- CaAl2Si2-type Mg$_{2}$BaAs$_{2}$ (space group P$\bar{3}$m1, No. 164): DFT (PBEsol) atomic volume 26 Å³/atom
- rock-salt TiN (space group Fm-3m): DFT (PBE) atomic volume 10 Å³/atom [experiment: volume = 9.51 Å³/atom (diffraction)]
- Ba$_{2}$BiTaO$_{6}$ (barium bismuth tantalum oxide) (space group R$\bar{3}$, No. 148): DFT (PBEsol) atomic volume 16 Å³/atom
- Si, 4 GPa: DFT (PBE) atomic volume 20 Å³/atom [experiment: Si (Fd-3m) at ambient pressure: volume = 20.02 Å³/atom (300 K, diffraction)]
- beta-brass (CuZn): DFT (PBEsol) atomic volume 12 Å³/atom [experiment: volume = 12.77 Å³/atom (diffraction)]
- intermetallic Li$_{2}$AuIn (space group F$\bar{4}$3m, No. 216): DFT (PBEsol) atomic volume 17 Å³/atom [experiment: volume = 16.90 Å³/atom (diffraction)]
- CdTe (cadmium telluride): DFT (PBE) atomic volume 36 Å³/atom [experiment: volume = 34.01 Å³/atom (diffraction)]
- Mo2TaWN2 (space group P4mm): PET-OMat-S (machine-learned potential) atomic volume 12 Å³/atom
- Ge2TaZr (space group R-3m): DFT (PBE) atomic volume 19 Å³/atom
- TaWSi4 (space group P4/mmm): DFT (PBEsol) atomic volume 14 Å³/atom
- marcasite-type RuAs2 (space group Pnnm): PET-OMAD-S+D3(BJ) (machine-learned potential) atomic volume 16 Å³/atom [experiment: volume = 16.61 Å³/atom (diffraction)]
- antifluorite Na2S (space group Fm-3m), +1% biaxial strain in the (001) plane: DFT (PBEsol) atomic volume 23 Å³/atom [experiment: unstrained Na2S (Fm-3m): volume = 23.39 Å³/atom (diffraction)]